Computed values

* fergusonite YNbO4 (C2/c): HSE06 calculated lowest direct bandgap 5.38 eV [measured: optical gap = 4.4 eV (luminescence excitation spectrum)]
* BiSb3O6 (R-3m): HSE06 calculated lowest direct bandgap 3.88 eV
* HfGeTe4 (Cmc21): HSE06 calculated lowest direct bandgap 0.87 eV
* lithium gold fluoride LiAuF4 (C2/c): HSE06 calculated lowest direct bandgap 4.35 eV
* rubidium magnesium antimonide RbMgSb (P63/mmc): r²SCAN+rVV10 calculated lowest direct bandgap 1.36 eV
* ThGeO4 (P-43m): r2SCAN calculated lowest direct bandgap 4.91 eV
* Cs2RuONI5 (Pnma): HSE06 calculated lowest direct bandgap 2.25 eV
* NH4Hg2I3 (P-42m): HSE06+D3 calculated lowest direct bandgap 0.43 eV, calculated density 5.30 g cm⁻³
* SrSiS3 (Cmce): HSE06 calculated lowest direct bandgap 4.22 eV
* indium aluminum selenide InAlSe3 (R3m): r²SCAN+rVV10 calculated lowest direct bandgap 1.55 eV
* indium tungsten oxide In2W2O7 (P-1): HSE06 calculated lowest direct bandgap 1.79 eV
* CsCoTiO4 (P21/m): HSE06 calculated lowest direct bandgap 3.77 eV
* strontium magnesium selenide SrMg2Se3 (Cmc21): HSE06 calculated lowest direct bandgap 3.27 eV
* Cd2ScAsO6 (R-3): HSE06 calculated lowest direct bandgap 3.82 eV, calculated density 6.63 g cm⁻³, decomposition energy (negative if stable) 80 meV per atom
* PdSeO3 (P21/m): HSE06+D3 calculated lowest direct bandgap 3.43 eV, calculated density 5.22 g cm⁻³, decomposition energy (negative if stable) 6 meV per atom
* Sr(BH4)2 (R-3): HSE06 calculated lowest direct bandgap 7.44 eV
* KNaB2O4 (R32): HSE06 calculated lowest direct bandgap 5.84 eV
* PBr3 (R-3): HSE06 calculated lowest direct bandgap 3.94 eV
* thallium indium chloride TlInCl2 (Amm2): HSE06 calculated lowest direct bandgap 2.17 eV
* sodium aluminum arsenide Na3Al2As3 (Pmmn): HSE06 calculated lowest direct bandgap 1.03 eV
* bismuth cadmium vanadium oxide BiCd2VO6 (Cmc21): HSE06 calculated lowest direct bandgap 3.56 eV [measured: band gap = 2.78 eV (powder, 295 K, diffuse reflectance)]
* molybdenum oxide MoO3 (P21/c): HSE06 calculated lowest direct bandgap 3.15 eV [measured: MoO3 (orthorhombic alpha-MoO3, Pnma): smallest direct gap = 3.2 eV (nanostructure, diffuse reflectance spectroscopy)]
* PbS3 (P-421m): HSE06 calculated lowest direct bandgap 1.54 eV, calculated band gap with SOC 0.78 eV
* LiGaH4 (I41): HSE06 calculated lowest direct bandgap 5.75 eV